Calculated properties

Calculations on ordered In$_{0.25}$Al$_{0.75}$As (Amm2) with DFT (LDA) yield a calculated band gap of 1.20 eV.
Calculations on TiVW (P4/nmm) with MACE-MPA-0 (machine-learned potential) yield a G$_{H}$ of 44.56 GPa, a Hill-averaged Young's modulus of 122.7 GPa, an elastic stiffness constant C$_{11}$ of 264.2 GPa, an elastic stiffness constant C$_{12}$ of 104.3 GPa, an elastic stiffness constant C$_{13}$ of 114.6 GPa and an elastic stiffness constant C$_{33}$ of 301.3 GPa.
With DFT-HSE06, we obtain for CoFe$_{2}$Ge (P4/mmm) (-1% isotropic strain within the (100) plane) a total magnetic moment per atom of 2.01 μB per atom. In experiments on unstrained CoFe2Ge (F-43m), the saturation moment per atom is 1.35 μB (polycrystal, 5 K, SQUID magnetometry at 5 T).
Calculations on 8H-SiC (P63mc) (at 2.5 GPa) with Tersoff (force field) yield an atomic volume of 9.7 Å³ per atom. In the lab, SiC (8-layer polytype, P63mc) at ambient pressure shows a volume of 10.34 Å³/atom (diffraction).
Calculations on HfReS$_{8}$Sn$_{2}$ (C2/m) with DFT-PBEsol yield a Debye temperature (elastic) of 243.9 K.
With DFT-r2SCAN, we obtain for AgAlCd$_{2}$Te$_{4}$ (I-42m) (+1.5% isotropic strain within the (001) plane) a ΔE vs. the undeformed cell of 1.878 meV/atom and a half-trace of the in-plane stress tensor (compression negative) of 0.601 GPa.
Calculations on AuCV$_{2}$ (R-3m) with mBEEF (remark: doubtful: it includes the strain energy of another functional's geometry) yield a ΔH$_{f}$ of -0.42 eV per atom.
Calculations on BeSeTe$_{3}$Zn$_{3}$ (Amm2) with DFT-PBEsol yield a CBM effective mass of 0.12 m₀.